Pb₂RbBr₅ in I4/mcm; optB88-vdW; volume 32.3 Å³/atom; vs expt.: volume = 32.05 Å³/atom (diffraction)
Ta₂Sn₂O₇ in Fd-3m; SCAN; lattice constant a 10.607 Å; vs expt.: a = 10.47 Å (diffraction)
lanthanum orthoferrite (FeLaO₃); PBE+D3; lattice constant a 5.605 Å; lattice constant b 7.842 Å; lattice constant c 5.529 Å; vs expt.: a = 3.92 Å (perovskite, on the paper's own axes)
HgTlCl₃ in Pnma; r2SCAN; lattice constant a 9.260 Å; lattice constant b 4.381 Å; lattice constant c 14.069 Å; vs expt.: a = 9.16, b = 4.355, c = 14.04 Å (powder X-ray diffraction, on the paper's own axes)
α-La₂S₃; HSEsol; volume 24.3 Å³/atom; vs expt.: volume = 25.78 Å³/atom (diffraction)
cubic RbBH₄ in F-43m; r2SCAN+rVV10; formation energy -0.46 eV/atom; vs expt.: RbBH4 (face-centred cubic, Fm-3m): formation enthalpy = -59 kcal/mol (298 K)
orthorhombic Sb₂S₃; optB88-vdW, Reuss's bound, as under hydrostatic pressure; bulk modulus 26 GPa; vs expt.: bulk modulus = 26.9 GPa
clinopyroxene CrLiGe₂O₆ in P2₁/c; r2SCAN+rVV10 (remark: in its own antiferromagnetic order); net magnetic moment 0.00 μB/atom
NiAs-type PbPt; vdW-DF2; lattice constant a 4.603 Å; lattice constant c 5.781 Å; vs expt.: a = 4.258, c = 5.467 Å (anti-NiAs type, 298 K)
dhcp La in P63/mmc; optB88-vdW; net magnetic moment 0.00 μB/atom
Ti₁₀SrBa₉O₃₀ in P4, r2SCAN-D4 optimized structure; r2SCAN; electronic permittivity 5.51
CaB₆ in Pm-3m; vdW-DF2; lattice constant a 4.158 Å; vs expt.: a = 4.15 Å (CaB6 type (D21))
AgAsSe2 in R-3m; r2SCANh; calculated band gap 0.46 eV; vs expt.: AgAsSe2 (rocksalt (B1), Fm-3m): band gap = 0.9 eV
shcherbinaite (V₂O₅); rev-vdW-DF2; volume 12.8 Å³/atom; vs expt.: volume = 12.65 Å³/atom (diffraction)
CeSi in Pnma; r2SCAN+rVV10; cohesive energy 5.31 eV per atom
ZnBi₂B₂O₇ in Pba2; r2SCAN+D3; bulk modulus 109 GPa
Co2MnGe in Fm-3m; B3LYP; formation energy -0.10 eV/atom; vs expt.: formation enthalpy = -126.4 kJ/mol (powder, 298 K, high-temperature direct synthesis calorimetry)
monoclinic SnCu₂S₃; r2SCAN+D3; lattice constant a 6.605 Å; lattice constant b 11.434 Å; lattice constant c 6.625 Å; cell angle β 109.64 degrees; vs expt.: a = 6.66, b = 11.54, c = 6.66 Å (powder, XRD, on the paper's own axes)
AgGaTe2 in I-42d; HSE06; formation energy -0.40 eV/atom; vs expt.: formation enthalpy = -140.2 kJ/mol
CaTa4O11 in P6322; PBEsol; formation energy -3.02 eV/atom
ZnDyCsTe₃ in Cmcm, structure from r2SCAN with the rVV10 vdW correction; r2SCAN+rVV10 with independent particles and HSE06's gap, where absorption reaches 1 per μm (remark: 4f levels left out); calculated optical gap 2.23 eV; vs expt.: band gap = 2.12 eV (orthorhombic, approximate)
GdAlO3 perovskite in Pnma; HSEsol; calculated band gap 6.87 eV; vs expt.: optical gap = 7.08 eV (host exciton energy)
YLF (YLiF₄), r2SCAN-optimized structure; LC-ωPBE; calculated band gap 16.03 eV; vs expt.: optical gap = 10.7 eV (single crystal, reflection spectra)
orthorhombic PtGe; optB88-vdW; lattice constant a 5.872 Å; lattice constant b 3.749 Å; lattice constant c 6.173 Å; vs expt.: a = 5.719, b = 3.697, c = 6.084 Å (diffraction, on the paper's own axes)
Au₃Y in Pmmn; revPBE+D3; volume 19.0 Å³/atom
WCaO₄ in I4₁/a; revPBE; electronic permittivity 3.60; vs expt.: electronic permittivity = 3.75 (scheelite, along c)
defect stannite In₂HgTe₄; PBEsol, at 300 K with vibrations, on the crystal relaxed again in that; volume 34.5 Å³/atom; vs expt.: In2HgTe4 (I-4): volume = 33.81 Å³/atom (diffraction)
ZnGd₂BaO₅ in Pnma; PBE0; formation energy -2.92 eV/atom
otavite (CdCO₃); BLYP; formation energy -1.35 eV/atom; vs expt.: formation enthalpy = -750.6 kJ/mol, or -1.556 eV/atom (otavite, 298 K)
Sn₂Mn in I4/mcm; HSEsol; volume 21.5 Å³/atom; vs expt.: volume = 20.13 Å³/atom (diffraction)
AgTlCs₂Br₆ in Fm-3m; optB86b-vdW; lattice constant a 11.101 Å; vs expt.: a = 11.08 Å
C15 Ir₂Lu; r2SCANh; formation energy -0.90 eV/atom